Formula  Space group  System  Theory  Remark  Result  observed
Sr₃V₂O₈  No. 166  In_Sr defect (10-fold site), 1 of 6 replaced  DFT (r2SCAN)  -  energy of substitution 5.86 eV  -
CaHg2  P6/mmm  -  HSE03  -  D(E) averaged from about 0.4 eV below to about 0.4 eV above EF 0.405 states/eV per atom  -
LaAgAl₄Ge₂  No. 166  -  rev-vdW-DF2  -  D(E) averaged from about 0.4 eV below to about 0.4 eV above EF 0.260 states/eV per atom  -
(110) CaY₈ surface  No. 139  15.0 Å thick  DFT (r2SCAN)  -  D(E) averaged from about 0.2 eV below to about 0.2 eV above EF 2.095 states/eV per atom  -
ε-InSe  -  sheet, 3 ML  PBEsol+D3  -  electron affinity χ 4.74 eV  InSe (layered, R3m): electron affinity = 4.45 eV (few layers)
D022 NbAl3  I4/mmm  Sb substituting for Al (site 1 of 2), 1 in 27  DFT-LDA  -  D(E) averaged from about 0.4 eV below to about 0.4 eV above EF 0.263 states/eV per atom  -
(110) Hf₅CoZn₄ surface  No. 123  6.8 Å thick  v2-sregTM  -  vacuum work function 4.38 eV  -
Y3NbRu4  P4/mmm  -  PET-OMat-S (machine-learned potential)  -  polycrystalline shear modulus in the Voigt-Reuss-Hill approximation 55.55 GPa; Young's modulus (Voigt–Reuss–Hill average) 145.9 GPa; c11 256.3 GPa; c12 76.09 GPa; c13 72.47 GPa; c33 222.7 GPa  -
InGa3N4  R3m  Cd substituting for In, 1 in 4  DFT (r2SCAN)  -  lattice parameter along the a axis 3.256 angstrom; lattice constant c 32.53 angstrom; ⟨d⟩ from the doped site to its 4 NNs 2.174 angstrom; relative change in volume per atom -0.068 %  -
(101̄0) Hf₃Rh₂NiGa₃ surface  No. 189  18.4 Å thick  SOGGA  -  D(E) averaged from about 0.2 eV below to about 0.2 eV above EF 0.603 states/eV per atom  -
(010) SrAg₂GeS₄ surface  No. 31  13.0 Å thick  hybrid DFT (HSE06)  -  electron affinity χ 3.60 eV  -
CsAgF₃  No. 140  -  DFT (r2SCAN)  doubtful  lattice parameter along the a axis 6.327 angstrom  a = 6.489, c = 8.52 Å (powder, X-ray diffraction)
Ti₄SnSiN₂  No. 187  P_N defect, 1 of 8 replaced  DFT-LDA  doubtful: it includes the strain energy of another functional's geometry  energy of substitution 3.46 eV  -
chalcopyrite CuInS₂  No. 122  B_In defect, 1 of 8 replaced  DFT (r2SCAN)  -  calculated maximum bandgap in the neighbourhood of the Fermi energy 0.651 eV; calculated E_LUMO − E_HOMO 0.651 eV  undoped CuInS2 (I-42d): band gap = 1.53 eV (bulk)
(101̄1) Ni₂AuSn₂Sb₂ surface  No. 166  3.7 Å thick  SG4  doubtful: it includes the strain energy of another functional's geometry  specific surface energy 0.69 J/m2  -
ordered Al₀.₃₇₅In₀.₆₂₅P  No. 12  -  DFT (PBEsol)  doubtful: the cell and its end members may not have kept one structure  energy of mixing ΔE_mix (reference states: AlP and InP, both in space group P63/mmc) 53.83 meV atom⁻¹  -
(100) PdGaAl surface  No. 107  5.0 Å thick  r2SCAN+D3(BJ)-ATM  -  vacuum work function 4.68 eV  -
LiSr3TaO6  R-3c  Cd substituting for Li, 1 in 4  hybrid DFT (HSE06)  -  calculated maximum bandgap in the neighbourhood of the Fermi energy 3.672 eV; calculated E_LUMO − E_HOMO 0.862 eV; M_tot per cell 1 μ_B; max. atomic spin moment ms 0.224 μ_B  -
BiTaO₄  No. 2  Pt_Bi defect (site 2 of 2), 1 of 4 replaced  revTPSS  -  calculated maximum bandgap in the neighbourhood of the Fermi energy 2.265 eV; calculated E_LUMO − E_HOMO 0.123 eV  undoped BiTaO4 (P-1): band gap = 2.77 eV (powder, UV-visible diffuse reflectance)
Pt₄Cu₃Sn  No. 139  neutral Nᵢ defect, 32-atom supercell, elemental reference states  optB88-vdW  doubtful: it includes the strain energy of another functional's geometry  formation enthalpy 3.07 eV  -
Ca₄PtAu  No. 123  -  DFT (r2SCAN)  -  lattice parameter along the a axis 4.985 angstrom; lattice constant c 7.092 angstrom; density 5.206 g cm⁻³; average nearest-neighbor distance 3.037 angstrom; minimum nearest-neighbour distance 3.026 angstrom  -
Ti₂Pd  -  (101) film, thickness of about 12 Å, with substitution of the outermost Ti by Bi  HISS  -  calculated electronic band gap 0.00 eV  -
CaPdBN  No. 129  O_N defect, 1 of 8 replaced  DFT (r2SCAN)  -  lattice parameter along the a axis 3.755 angstrom; lattice constant c 7.596 angstrom; average distance from the dopant site to its nearest neighbor 1.376 angstrom; relative change in volume per atom -0.469 %  -
Ti₃CAsN  No. 164  O_N defect, 1 of 8 replaced  hybrid DFT (HSE06)  doubtful: it includes the strain energy of another functional's geometry  energy of substitution -0.93 eV  -
ordered KTe₀.₅S₁.₅  No. 14  -  PET-OMat-S+D3(BJ) (machine-learned potential)  -  formation energy per atom -0.85 eV per atom  -
MnCr₂O₈  No. 147  sheet, 2 ML  PBEsol+DMFT  -  largest persistent d-electron local moment in the paramagnet 2.819 μ_B; maximum short-time (τ = 0) d-shell moment 3.050 μ_B  -
Pt₃PdNi₄  No. 99  -  optB88-vdW  -  net magnetization 0.50 μB/atom  -
VNiGa  No. 107  neutral Va_Ni defect, 27 atoms/cell  hybrid DFT (HSE06)  -  D(E) averaged from about 0.4 eV below to about 0.4 eV above EF 0.460 states/eV per atom  -
Sb4SeTe5  Imm2  -  WC  doubtful: it includes the strain energy of another functional's geometry  formation energy per atom -0.02 eV per atom  -
BaCaZnSe₃  No. 63  Sr_Ba defect, 1 of 6 replaced  DFT (r2SCAN)  -  energy of substitution 0.37 eV  -
(001) LiAs surface  No. 14  9.4 Å thick  DFT-LDA  -  calculated electronic band gap 0.83 eV  -
YAgSeTe  C2/m  -  MACE-MPA-0 (machine-learned potential)  -  average volume per atom 27.8 Å3/atom  -